Computed values

HfZrMo4 (space group F-43m)
functional: HSE06
density of electronic states g(E) within roughly 0.4 eV on either side of the Fermi level: 0.433 states/eV per atom
highest Gamma-point phonon wavenumber of the calculated cell: 331.1 cm-1

rhombohedral Li2LuO6Br (space group #148), at 8 GPa
functional: CHGNet 0.3.0+D3(BJ) (machine-learned potential)
atomic volume: 10.0 Å³/atom

tetragonal IrPt2Pd (space group #123)
functional: PBEsol
lowest ω_opt(Γ) (< 0 if imaginary): 88.99 cm-1

tetragonal Ti3Al (space group #139), at the lattice parameters of Ti3In
functional: PBEsol
density of electronic states g(E) within roughly 0.2 eV on either side of the Fermi level: 1.109 states/eV per atom
mean Fermi speed: 2.020 10⁵ m/s
isotropically averaged Drude plasma energy: 3.112 eV
basal-plane Drude plasma energy ħω_p: 3.523 eV
⟨ρλ⟩ (orientational average): 13.44 10⁻¹⁶ Ω m²
in-plane ρλ product: 10.64 10⁻¹⁶ Ω m²

Ga4BAs5 (space group R3m), -0.5% uniaxial strain along [11-20]
functional: MACE-MPA-0 (machine-learned potential)
remark: without LO-TO splitting
highest Γ-point phonon frequency: 425 cm-1

tetragonal LaLuScCd3 (space group #139), at the lattice parameters of LaLuScAg3
functional: PBEsol
lowest ω_opt(Γ) (< 0 if imaginary): 27.71 cm-1

A15 V3Au, (110) plane strained biaxially by +1.6%
functional: mBEEF
atomic volume: 14.2 Å³/atom
observed: unstrained V3Au (Pm-3m): volume 15.57 Å³/atom (diffraction)

CsClF6 (space group R-3), -1.6% biaxial strain in the (0001) plane
functional: optB88-vdW
E(ε) − E(0): 2.378 meV/atom
mean in-plane stress σ∥ (positive = tensile): -0.952 GPa

tetragonal KAuC2 (space group #131)
functional: r2SCAN+D4
computed lowest direct band-gap energy E_dir: 2.189 eV

InGa5BP7 (space group R3m)
functional: PET-OMAD-S (machine-learned potential)
elastic modulus C44: 40.29 GPa
Poisson's ratio νH in the Hill approximation: 0.270
theoretical Vickers hardness (Hv, empirical model): 6.660 GPa
longitudinal wave speed cL in a polycrystal: 5.772 km/s
speed of sound (shear waves, polycrystal): 3.242 km/s
Debye temperature (elastic): 398.8 K

alpha-SnSe (space group Pnma), +4.5% shear strain between [010] and [100]
functional: r2SCAN+rVV10
mean nearest-neighbour distance: 2.751 Å
minimum first-shell distance around Se: 2.751 Å
d_max from Se to its first coordination shell: 2.774 Å

rhombohedral Sr4Ga2Al (space group #166)
functional: HSE06
lowest ω_opt(Γ) (< 0 if imaginary): 67.23 cm-1

hexagonal YPt3B2 (space group #191)
functional: PET-OMat-S (machine-learned potential)
bulk modulus: 203 GPa

CoPt3 (space group C2/m)
functional: LDA
net magnetic moment μ: 0.68 μ_B/atom
observed: Co0.25Pt0.75 (Pm-3m): saturation moment per atom 0.61 μB

ScGe2SbSe4S (space group Cm)
functional: r2SCAN+rVV10
harmonic mean of the directional hole effective masses: 0.147 m_e

K2GeMoN4 (space group I-4)
functional: MACE-MPA-0 (machine-learned potential)
atomic volume: 17.3 Å³/atom

cubic YTiPdCu (space group #216)
functional: WC
net magnetic moment μ: 0.23 μ_B/atom

monoclinic Pd3Sn4 (space group #12)
functional: r2SCAN
atomic volume: 20.6 Å³/atom

tetragonal AgCuIn (space group #107), (100) plane strained biaxially by -4.5%
functional: r2SCAN
density of electronic states g(E) within roughly 0.2 eV on either side of the Fermi level: 0.237 states/eV per atom
mean Fermi speed: 12.23 10⁵ m/s
E(ε) − E(0): 3.929 meV/atom
mean in-plane stress σ∥ (positive = tensile): -0.953 GPa

trigonal LaScNi2Sn2 (space group #164), at 2 GPa
functional: r2SCAN
computed energy gap: 0.00 eV

15R-SiC, at 10 GPa
functional: r2SCAN+D3(BJ)-ATM
average high-frequency dielectric constant: 6.517
polarization-averaged long-wavelength refractive index: 2.553
linear birefringence (e-ray index minus o-ray index): 0.044
observed: SiC (15-layer polytype, R3m): size of the birefringence 0.0474 (doped, at 584 nm, interference fringes in a prism); SiC (15R, R3m) at ambient pressure: electronic permittivity 6.52 (in the basal plane, 300 K), refractive index 2.65 (in the basal plane)

orthorhombic InGaS2 (space group #46)
functional: r2SCAN
remark: doubtful: two programs disagree under PBEsol
atomic volume: 24.1 Å³/atom

Ba2Ag2SO3 (space group Fmmm)
functional: PBEsol
speed of sound (shear waves, polycrystal): 2.324 km/s
Debye temperature (elastic): 291.4 K

wurtzite SiGe (space group #186), at 1.5 GPa
functional: SevenNet-0 (machine-learned potential)
atomic volume: 21.7 Å³/atom